Calculated properties

[DFT (PBEsol)] orthorhombic ordered Cs0.5Rb0.5Se in Pmc2_1: theoretical minimum direct band gap = 1.305 eV
[GW (G₀W₀@PBEsol)] tetragonal ordered CuIn0.5Ga0.5S2 in I-4, on the lattice of Cu2InGaSe4: theoretical minimum direct band gap = 2.453 eV
[DD-PBE0] rhombohedral HgNa2Cs2Sb2 in R-3m: theoretical minimum direct band gap = 1.650 eV
[HSE06 hybrid DFT] tetragonal ordered In0.2Al0.8Sb in I-4: theoretical minimum direct band gap = 1.803 eV
[HSE06 hybrid DFT] rhombohedral CdSrS2O8 in R-3, on the lattice of SrMgS2O8: theoretical minimum direct band gap = 7.089 eV
[DD-RSH-CAM] tetragonal Al2GaBN4 in I-4, -3% biaxial strain in the (001) plane, other dimensions held: theoretical minimum direct band gap = 5.191 eV
[HSE06+D3(BJ)] tetragonal LiH2N in P-42_1m: theoretical minimum direct band gap = 5.507 eV
[DD-RSH-CAM] Ba2GaO3Cl in P4/nmm: theoretical minimum direct band gap = 5.216 eV
[HSE06 hybrid DFT] NaIO3 in R3m: theoretical minimum direct band gap = 3.434 eV
[HSE06 hybrid DFT] monoclinic Ga3Cd3As3SeS2 in Cm: theoretical minimum direct band gap = 1.223 eV, orientationally averaged effective hole mass (harmonic average) = 0.155 m0
[TASK] tetragonal ZrRb2Br6 in I4/m: theoretical minimum direct band gap = 3.813 eV
[vdW-DF-cx] orthorhombic AlGa2N3 in Imm2, +2% biaxial strain in the (001) plane: theoretical minimum direct band gap = 2.412 eV; vs expt.: AlGa2N3 (alloy, P63mc): band gap 4.09 eV (film, photoluminescence peak)
[HSE06 hybrid DFT] tetragonal AlAgSe2 in P-4m2, -1.5% biaxial strain in the (001) plane: theoretical minimum direct band gap = 1.903 eV; vs expt.: unstrained AlAgSe2 (chalcopyrite, I-42d): band gap 2.55 eV
[rVV10] trigonal Sn3HfSSe7 in P3m1, -2.4% biaxial strain in the (0001) plane: theoretical minimum direct band gap = 0.711 eV
[HSE06 hybrid DFT] cubic PbIrZrLi in F-43m, on the lattice of LiZrIrSn: theoretical minimum direct band gap = 2.651 eV
[HSE06 hybrid DFT] orthorhombic SiTe in Cmc2_1: theoretical minimum direct band gap = 1.099 eV
[HSE06+D3(BJ)] trigonal ordered In0.125Ga0.875Se0.75S0.25 in P3m1, -2% uniaxial strain along [11-20]: theoretical minimum direct band gap = 1.953 eV, energy relative to the unstrained structure = 2.943 meV per atom, uniaxial stress (tension positive) = -2.042 GPa
[rev-vdW-DF2] 1T-HfSe2 in P-3m1, +3.6% shear strain between [1-100] and [11-20]: theoretical minimum direct band gap = 1.131 eV; vs expt.: unstrained HfSe2 (1T, P-3m1): smallest direct gap 2.02 eV (reflectivity)
[MS0] orthorhombic Mg2SiO4 in Cmc2_1: theoretical minimum direct band gap = 5.660 eV; vs expt.: Mg2SiO4 (forsterite, Pnma): band gap 7.8 eV
[B3LYP] MgY2F8 in C2/m: theoretical minimum direct band gap = 9.705 eV
[DD-RSH-CAM+SOC] IrSbP in P21/c: theoretical minimum direct band gap = 1.167 eV
[HSE06 hybrid DFT] Ba2GaNbO6 in Fm-3m: theoretical minimum direct band gap = 4.828 eV
[WC] tetragonal AlLiO2 in I-42d: theoretical minimum direct band gap = 5.271 eV
[r2SCAN meta-GGA] Ti2PtNiGe2 in R3m, +2% uniaxial strain along [0001], other dimensions held: theoretical minimum direct band gap = 1.292 eV